First-principles data

LuNiSi (lutetium nickel silicide) [P-62m] by r2SCAN -> calculated band gap 0.00 eV
NaMgVO4 (sodium magnesium vanadium oxide) [Cmcm] by HSE06 -> calculated band gap 5.28 eV
BaU2O7 (barium uranium oxide) [I41/amd] by HSE06 -> calculated band gap 4.02 eV
Tl2WF6 (thallium tungsten fluoride) [I4/mmm] by r2SCAN+rVV10 -> calculated band gap 0.69 eV
Cs-Rb-Au-Bi compound CsRb2Au3Bi2 [P63/mmc] by HSE06 -> calculated band gap 0.82 eV
GaAlO3 [R32] by HSE06 -> calculated band gap 6.03 eV; vs lab value: GaAlO3 (alloy, R-3c): band gap 6.45 eV (film, XPS energy-loss onset)
Sr2TaO4 (strontium tantalum oxide) [I4/mmm] by r2SCAN -> calculated band gap 0.00 eV
Mn(OH)F [Pmn21] by r2SCAN+U -> calculated band gap 2.97 eV
CaBiO2I [P21/m] by HSE06 -> calculated band gap 3.86 eV
Hg3Re2O8 (mercury rhenium oxide) [P-1] by HSE06 -> calculated band gap 2.53 eV
ordered Ba0.5Sr0.5BrF [P4mm] by HSE06 -> calculated band gap 6.09 eV
Tl6SnI10 [R3] by HSE06 -> calculated band gap 1.97 eV
Hg2SnS4 (mercury tin sulfide) [I-4] by G0W0 with spin-orbit coupling -> calculated band gap 1.76 eV
K2SiAs2 [Ibam] by HSEsol -> calculated band gap 1.67 eV
CsTaS3 (cesium tantalum sulfide) [P212121] by HSE06 -> calculated band gap 1.17 eV
Cs5InS4 (cesium indium sulfide) [I-4] by HSE06 -> calculated band gap 2.68 eV